Computed values

Ti2GeC MAX phase (P63/mmc); PBEsol; theoretical Eg: 0.00 eV; vs expt.: band gap = 0 eV (a metal, no gap)
Pb2GaK (#123); r2SCAN+rVV10; average volume per atom: 33.0 Å³ per atom
YSc2SbTe2 (P63/mmc); r²SCAN; α_sol (flat surface): 57 %; negative of the ratio of the real to the imaginary part of the permittivity at 633 nm: 0.00; R(633 nm): 31 %; VLT of a 10 nm film: 52 %
Ag3Mg14Ca2 (#166), wavelength: 350, thickness: 10; PBEsol; b* component in CIE L*a*b* color space: 0.00; C*: 1; α_sol (flat surface): 20 %; luminous transmittance in daylight (10 nm film): 26 %; width of the hyperbolic energy window: 0.00 eV; reflectance contrast between polarisations at 350 nm: 1 points
LiAu5 (Cmmm); r²SCAN; average volume per atom: 16.8 Å³ per atom
Sr2SnN (Cmcm); rev-vdW-DF2; average volume per atom: 25.4 Å³ per atom
ZrMgAc2O6 (#11); PBE0; electronic band gap at the PBE0 level: 6.16 eV
TaSeS (P3m1); r2SCAN+rVV10; E_form: -1.04 eV/atom
NbPdZn2 (Fm-3m); r²SCAN; average volume per atom: 14.9 Å³ per atom
Ni2FeP2 (#12), no spin; r²SCAN; E_form: -0.07 eV/atom
Li7Na2As3 (#139); r2SCAN, harmonic; frequency of the lowest-lying optic mode at the Brillouin-zone centre (r²SCAN, imaginary taken as negative): 45 1/cm; largest vibrational wavenumber at the Brillouin-zone centre (r2SCAN, LO shift omitted): 435 1/cm; ω_min at cell-doubling q-points (r2SCAN, negative if imaginary): 33 1/cm; largest imaginary phonon frequency (r2SCAN, given as negative, 0 if none): 0 1/cm; highest r2SCAN phonon frequency: 444 1/cm; ⟨ωph⟩ (r2SCAN): 236 1/cm
ScSCl (#59); r2SCAN+rVV10; density ρ: 2.71 g/cm^3; cohesive energy Ec: 5.20 eV/atom
Cd2CeO2F4 (#164); r2SCAN+rVV10; average volume per atom: 13.7 Å³ per atom
rhombohedral LaGaO3 (R-3c); a calculation of effective masses (r2SCAN on HSE06's structure, without spin-orbit coupling); ⟨mh*⟩: 1.51 mₑ; electron DOS mass: 0.51 mₑ; m*e along the lightest axis: 0.39 mₑ; electron effective mass in the heaviest direction: 0.60 mₑ; splitting between the lowest and next conduction bands at the conduction band minimum: 0.56 eV; density of states effective mass of holes mdh: 7.41 mₑ
scheelite-type hafnium(IV) silicate; r2SCAN, averaged at 300 K; ⟨mh*⟩: 2.30 mₑ
Rb2SiSb2 (#72); r2SCAN+rVV10; density ρ: 3.82 g/cm^3; formation energy with respect to competing phases: 47 meV/atom; cohesive energy Ec: 2.82 eV/atom
InTlK2Te4 (#121); PBEsol; static k value: 15.0
lanthanum copper oxytelluride (LaCuOTe) (#129); r²SCAN; density ρ: 7.02 g/cm^3; formation energy with respect to competing phases: 9 meV/atom; cohesive energy Ec: 5.32 eV/atom
BiScO2S (P3m1); r²SCAN; net spin moment: 0.00 μB/atom
CdY2S4 thiospinel; r²SCAN; theoretical Eg: 1.57 eV
Li5NBr2 (#71); r²SCAN (remark: without LO-TO splitting); highest optical phonon frequency at Γ: 652 1/cm
antifluorite dipotassium monoxide; r²SCAN; net spin moment: 0.00 μB/atom
K2SiH2F4 (#44); r2SCAN+rVV10; E_form: -2.40 eV/atom
hexagonal lithium cadmium borate; r²SCAN; conduction-band effective mass: 0.50 mₑ